DFT results

Compound & Symmetry & Theory & Cell volume per atom [Å³ per atom] & measured \\
\hline
MgCr2O4 & Cmcm & optB86b-vdW & 9 & MgCr2O4 (Fd-3m): volume = 10.33 Å³/atom (diffraction) \\